DFT results

When Mg3PtAl3Si2 (P-62m) is calculated with rSCAN (remark: doubtful: it includes the strain energy of another functional's geometry), the energy of formation is -0.45 eV/atom. When LaGa4 (I4/mmm) is calculated with MS-B86bl, the density of states within about 0.2 eV of the Fermi level is 0.361 states/eV per atom. When CaAg5 (F-43m) is calculated with PBEsol+D3, the energy of formation is -0.19 eV/atom. We ran HSE on In3Ga5Sb8 (R3m) and found that its theoretical band gap is 0.21 eV. We ran r²SCAN on CuRh4Ti5 (P4/mmm) and found that its volume is 14.6 Å³/atom. When Sr2PdAgN (P4/mmm) is calculated with HSE03, the volume is 22.7 Å³/atom. When InGa2AlSb4 (I-42m) is calculated with GGA-PBEsol, the elastic constant C44 is 34.54 GPa, the Poisson's ratio (Hill average) is 0.268, the Vickers hardness (empirical estimate) is 4.116 GPa, the longitudinal speed of sound in a polycrystal is 4.037 km/s, the transverse speed of sound in a polycrystal is 2.272 km/s and the elastic Debye temperature is 241.7 K. When Y2Sc2InN5 (R3m) is calculated with vdW-DF2, the volume is 13.8 Å³/atom. Experimentally, ZnO (P63mc) has a volume of 11.80 Å³/atom (diffraction). When ZnO (I4cm) is calculated with GGA-PBEsol, the volume is 13.2 Å³/atom. When Zr2N2Te (P63/mmc) ((0001) plane strained biaxially by -1%) is calculated with rev-vdW-DF2, the theoretical band gap is 0.00 eV. We ran r²SCAN on CsKAuSb (P21/m) and found that its hole mass (harmonic mean over directions) is 1.297 m_e and its highest zone-centre vibration of the computed cell is 176.5 cm⁻¹. We ran r²SCAN on Li7O2I3 (I4/mmm) (remark: doubtful: two programs disagree under PBEsol) and found that its hole mass (harmonic mean over directions) is 1.945 m_e. In the lab, LiCo2Ge (Fm-3m) shows a volume of 11.41 Å³/atom (diffraction). When LiCo2Ge (Fm-3m) is calculated with r2SCAN+rVV10, the volume is 10.5 Å³/atom. We ran LDA on LaInSe2 (R3m) (remark: doubtful: it includes the strain energy of another functional's geometry) and found that its energy of formation is -1.24 eV/atom. When CaRuIrSi2 (I-4m2) is calculated with HSE, the theoretical band gap is 0.00 eV. We ran r²SCAN on TiV2 (I4/mmm) and found that its density of states within about 0.2 eV of the Fermi level is 1.415 states/eV per atom, its mean Fermi velocity is 2.876 10⁵ m/s, its Drude plasma energy (mean over directions) is 5.082 eV, its Drude plasma energy (in the basal plane) is 5.469 eV, its Drude plasma energy (along c) is 4.202 eV and its resistivity times mean free path, ρλ (mean over directions) is 6.410 10⁻¹⁶ Ω m². We ran GGA-PBEsol on GaGeP (P3m1) and found that its lowest optical phonon at the zone centre (negative if imaginary) is 60.56 cm⁻¹. We ran MS-B86bl on Zr4GeSi (I422) (-4.5% biaxial strain in the (100) plane, other dimensions held) and found that its density of states within about 0.2 eV of the Fermi level is 0.443 states/eV per atom, its energy relative to the unstrained cell is 85.03 meV/atom and its mean in-plane stress, positive in tension is -16.91 GPa. We ran MACE-MPA-0 (machine-learned potential) on Cd2CoSn (P63/mmc) and found that its elastic constant C44 is 34.53 GPa, its Poisson's ratio (Hill average) is 0.325, its longitudinal speed of sound in a polycrystal is 3.736 km/s, its transverse speed of sound in a polycrystal is 1.904 km/s and its elastic Debye temperature is 238.0 K. When MgPt6Ag (Fm-3m) is calculated with GGA-PBEsol, the bulk modulus is 225 GPa. We ran r2SCAN+rVV10 on NiPdAg2O4 (P2/m) ((001) plane strained biaxially by +1%) and found that its volume is 12.5 Å³/atom. We ran RPA@r2SCAN on Mg2ZnO3 (P4/nmm) and found that its energy of formation is -2.59 eV/atom. We ran LDA on CuBO2 (I-42d) and found that its volume is 7.8 Å³/atom. When wolframite InTaO4 (P2/c) is calculated with GGA-PBEsol, the elastic Debye temperature is 428.5 K. When Cu2InSbO6 (R3) is calculated with r²SCAN, the energy of formation is -1.24 eV/atom. We ran GGA-PBEsol on AsTe2 (P-3m1) and found that its resistivity times mean free path, ρλ (in the basal plane) is 7.665 10⁻¹⁶ Ω m² and its resistivity times mean free path, ρλ (along c) is 6.344 10⁻¹⁶ Ω m². We ran GGA-PBEsol on TaTiVSi6 (Fmm2) and found that its density is 6.053 g/cm³, its mean distance to the nearest neighbour is 2.587 Å, its lattice constant a is 4.518 Å, its lattice constant b is 8.034 Å, its lattice constant c is 13.55 Å and its mean distance from the Ta site to its 14 nearest neighbours is 2.804 Å. As measured, Ba2MnTeO6 (Fm-3m) has an ordered moment of 4.34 μB (for Mn, 2.1 K, neutron powder diffraction). When Ba2MnTeO6 (Fm-3m) is calculated with HSEsol (remark: not the ground state), the largest spin moment on one atom is 4.396 μB. We ran PET-OMAD-S (machine-learned potential) on NbTiVSi6 (Fmm2) and found that its energy of formation is -0.51 eV/atom. We ran r²SCAN on CdZn4Se4Te (R3m) (remark: without LO-TO splitting) and found that its top optical phonon is 233 cm-1. When GeSi5 (Imm2) is calculated with GGA-PBEsol, the lowest optical phonon at the zone centre (negative if imaginary) is 112.0 cm⁻¹. In the lab, unstrained GeTe (Fm-3m) shows a volume of 26.81 Å³/atom (diffraction). When α-GeTe (R3m) (-1% uniaxial deformation along [1-100]) is calculated with MACE-MPA-0 (machine-learned potential), the volume is 28.5 Å³/atom.